monoclinic SnAu2ZnS4 [C2/m, no. 12] by r2SCAN meta-GGA → incompressibility 69 GPa
diindium pentatelluride(I) [Cc, no. 9], (001) surface plane by r2SCAN+rVV10 → surface energy γ 0.16 J/m²
tetragonal AlAgGe2P4 [I-42m, no. 121] by HSE06 hybrid DFT → calculated energy gap 0.70 eV
trigonal GaLaTeO6 [P312, no. 149], (2-1-12) surface plane by r2SCAN meta-GGA → ionization potential 6.89 eV
monoclinic TiHfCu3LiO6 [C2, no. 5] by HSE06 hybrid DFT → total magnetic moment per atom 0.00 μ_B/atom
Y2ZrN3 [P-3m1] by r2SCAN meta-GGA → energy width ΔE of the transparent range above the lowest plasmon resonance 0.62 eV, photon-energy span of the hyperbolic band 0.00 eV, CIELAB chroma C*_ab 41, CIELAB lightness 37, a* (redness/greenness) 36, colour coordinate b* -20
Li4PdH5 [I4/m] by r2SCAN meta-GGA → total magnetic moment per atom 0.00 μ_B/atom
orthorhombic Mo2BaO4 [Pnma, no. 62] by r2SCAN+U → shear elastic modulus 68 GPa, Young's modulus of elasticity 179 GPa
monoclinic WTa2TiTl2O11 [C2/c, no. 15], (10-1) surface plane by r2SCAN meta-GGA → ionization potential 5.90 eV
BaPbLa2Ga2O8 [P21] by r2SCAN meta-GGA → average volume per atom 15.4 Å³/atom
orthorhombic Al3RbGeSb2 [Ama2, no. 40], temperature: 300 by Boltzmann equation in r2SCAN → average κ_L (r2SCAN, 300 K) 0.90 W/(m·K), r2SCAN BTE phonon thermal conductivity κ_ph in the direction of poorest heat conduction at 300 K 0.85 W/(m·K), r2SCAN Boltzmann-transport lattice thermal conductivity anisotropy (highest/lowest direction) at 300 K 1.10, mean fractional phonon linewidth at T = 300 K from r²SCAN Boltzmann transport calculations 3.95 %, fractional contribution of intermode tunnelling to κ_ph at T = 300 K from the phonon Boltzmann equation in r2SCAN 15.73 %
AlCrP2O2N4 [P-1] by r2SCAN meta-GGA → D_calc 4.18 g/cm3, formation energy with respect to competing phases 8 meV per atom, cohesive energy of the solid 5.24 eV per atom
triclinic Th6Rb12P2Se17 [P1, no. 1] by r2SCAN+rVV10 → total magnetic moment per atom 0.00 μ_B/atom
Ta5S8 [P63/mmc] by r2SCAN meta-GGA → ΔE_f -1.24 eV per atom
rhombohedral CdSb2I2 [R-3m, no. 166], temperature: 900, bands: hse06, carriers: electrons, doping: 19 by strained cells' levels (r2SCAN, without spin-orbit coupling) → electron DP constant 1.6 eV
monoclinic Cu2SiSe3 [Cc, no. 9] by r2SCANh (remark: without LO-TO splitting) → top zone-centre optical mode 445 1/cm
orthorhombic V2Al3LiS8 [Imm2, no. 44] by r2SCAN meta-GGA (remark: the magnetic order is undecided) → total magnetic moment per atom 0.29 μ_B/atom
rhombohedral Sc8C3S5 [R-3m, no. 166] by r2SCAN meta-GGA → D_calc 3.64 g/cm3, formation energy with respect to competing phases 9 meV per atom, cohesive energy of the solid 6.08 eV per atom, DOS(E_F) 0.22 per eV per atom
tetragonal yttrium oxytelluride [I4/mmm, no. 139] by r2SCAN meta-GGA → D_calc 5.83 g/cm3, formation energy with respect to competing phases -105 meV per atom, cohesive energy of the solid 6.48 eV per atom
monoclinic TaCu2TlTe4 [C2, no. 5] by r2SCAN+rVV10 → incompressibility 24 GPa
HfNiSi [F-43m], temperature: 300 by r2SCAN meta-GGA → maximum directional lattice thermal conductivity at 300 K from the Boltzmann transport equation with r2SCAN 29.94 W/(m·K), average lattice thermal conductivity κ_L at 300 K without isotope scattering (Boltzmann transport equation, r2SCAN) 30.40 W/(m·K), fractional four-phonon contribution to the inverse lifetime of heat-carrying phonons at 300 K from Boltzmann transport theory at the r2SCAN level 3.6 %, r2SCAN BTE mean free path Λ_50 at 50% thermal conductivity accumulation at 300 K 462.3 nm, lattice contribution to the thermal conductivity along a at 300 K (Boltzmann transport, r2SCAN functional) 29.94 W/(m·K), phonon thermal conductivity along b at 300 K from r²SCAN Boltzmann transport calculations 29.94 W/(m·K)
monoclinic manganese(II) fluoride [C2/m, no. 12] by r2SCAN+U (remark: the magnetic order is undecided) → maximum local magnetic moment 4.27 μ_B, spontaneous magnetization 0.00 T, lowest energy among non-FM spin configurations, referenced to FM -12.9 meV per magnetic atom; vs experimental value: MnF2 (rutile, P42/mnm): ordered moment 5 μB (for Mn)
orthorhombic Ta5Ti4O [Immm, no. 71], (100) surface plane by r2SCAN meta-GGA → surface energy γ 2.20 J/m²
tetragonal aluminum tantalate [I41md, no. 109], temperature: 300 by HSE06 hybrid DFT → κ_L,c (300 K, BTE, HSE06) 10.62 W/(m·K); vs experimental value: AlTaO4 (C2/m): thermal conductivity 3.9 W/(m K) (polycrystal, 94.5% dense, 298 K, laser flash with DSC heat capacity)
hexagonal ScAsSe2S [P63/m, no. 176] by r2SCAN+rVV10, without spin-orbit coupling, at 300 K → electron density-of-states effective mass 1.89 m_0, m*_DOS,h 0.84 m_0
rhombohedral ordered NaSn0.5Ge0.5I1.5Br1.5 [R3, no. 146] by r2SCAN+rVV10 → lowest zone-center optical phonon frequency 35 1/cm, highest phonon frequency at Γ with the non-analytical term correction 186 1/cm, average frequency ω_avg of the polar lattice vibrations 56 1/cm
triclinic Rb2KBa2W2O12As [P-1, no. 2] by r2SCAN meta-GGA → clamped-ion dielectric permittivity ε(∞) 2.56, lowest zone-center optical phonon frequency 26 1/cm, highest phonon frequency at Γ with the non-analytical term correction 950 1/cm
rhombohedral TaNi3Li3O7 [R3, no. 146], temperature: 300 by Boltzmann equation in r2SCAN+U (remark: without scattering by spins) → average κ_lat (r2SCAN+U, 300 K) 5.14 W/(m·K), minimum over directions of the lattice thermal conductivity κ_l at 300 K from Boltzmann transport using r2SCAN with a Hubbard U correction 4.83 W/(m·K), κ_lat anisotropy ratio (max/min) at 300 K from BTE calculations using r2SCAN with a Hubbard U correction 1.10
monoclinic Te8S [C2, no. 5] by r2SCAN+rVV10 → shear elastic modulus 13 GPa, Young's modulus of elasticity 33 GPa
orthorhombic Bi2InNi3Zr2Y [Imm2, no. 44] by HSE06 hybrid DFT → calculated energy gap 0.35 eV
trigonal Sc5Cu9Se12 [P31m, no. 157] by r2SCAN+rVV10 → total magnetic moment per atom 0.00 μ_B/atom
orthorhombic perovskite lead zirconate [Pbam, no. 55] by HSE06 hybrid DFT → calculated energy gap 3.86 eV